We ran r²SCAN+rVV10 on BiInSe2 (C2/m) and found that its formation energy is -0.48 eV per atom. When NbN2 (Cmce) is calculated with r2SCAN, the density is 5.03 g/cm³, the energy above competing phases is 260 meV/atom, the cohesive energy is 6.03 eV/atom and the states at Fermi level is 0.03 per eV per atom. When Bi3RuO7 (C222_1) is calculated with r2SCAN, the magnetic moment is 0.00 μB per atom. We ran r²SCAN+rVV10 on K5Ti6Te12 (Cm) and found that its formation energy is -1.01 eV per atom. When CuCdSi3As5 (P1) is calculated with r²SCAN+rVV10, the volume is 21.6 Å³ per atom. When the (20-1) surface of MoMn5C3 (Cm) is calculated with r2SCAN, the surface energy is 1.85 J/m². When PmScSiO5 (P21/c) is calculated with r2SCAN (remark: 4f moments left out), the magnetic moment is 0.00 μB per atom. We ran r2SCAN on Co2Pd3ZnAl3 (I4mm) and found that its bulk modulus is 161 GPa. When InHf3N5 (P6_3/mmc) is calculated with r2SCAN, the formation energy is -1.22 eV per atom. When LaBN2 (R-3c) is calculated with r²SCAN+rVV10, the density is 5.72 g/cm³, the energy above competing phases is 19 meV/atom and the cohesive energy is 6.63 eV/atom. When Ag2HgGeTe4 (I-4) is calculated with r²SCAN+rVV10, the volume is 31.7 Å³ per atom. We ran r²SCAN+U on MgCrF7 (Imma) and found that its volume is 13.7 Å³ per atom. When ordered FeGa0.25Al0.75 (Im-3m) is calculated with PBEsol, the shear modulus is 105 GPa and the Young's modulus is 267 GPa. We ran r²SCAN+DMFT at 600 K with a fixed double counting on Y2NbPd9 (P4/mmm) and found that its magnetic ions' share of the states at the poorer edge of the gap by DMFT, taken as 0 if there is no gap or a wide band sets it is 0.00 %. When TcN2 (P2_1/c) is calculated with r2SCAN, the magnetic moment is 0.00 μB per atom. We ran r2SCAN on CaBi2SiO6 (P-1) and found that its formation energy is -2.27 eV per atom. We ran r2SCAN on Al3C2 (C2/m) and found that its volume is 12.3 Å³ per atom. In experiments on Fe3Ge (P63/mmc), the volume is 12.21 Å³/atom (diffraction). We ran r2SCAN on hexagonal Fe3Ge and found that its volume is 12.3 Å³ per atom. We ran r²SCAN+rVV10 on MoS3 (Cm) and found that its magnetic moment is 0.00 μB per atom. We ran r²SCAN+U+rVV10 on Bi2Fe2O5 (P3) and found that its volume is 13.7 Å³ per atom. We ran r²SCAN+rVV10 on the (11-23) surface of TiNb3Te6 (P6322) and found that its surface energy is 0.94 J/m². We ran HSE06+D3 on Fe2(S2)(SO4)2·22H2O (P-1) and found that its computed least direct gap is 1.81 eV and its density is 1.69 g/cm³. When AuSnBO4 (P1) is calculated with r²SCAN+rVV10, the magnetic moment is 0.00 μB per atom. When TiVN2 (P2/c) is calculated with r2SCAN, the bulk modulus is 265 GPa.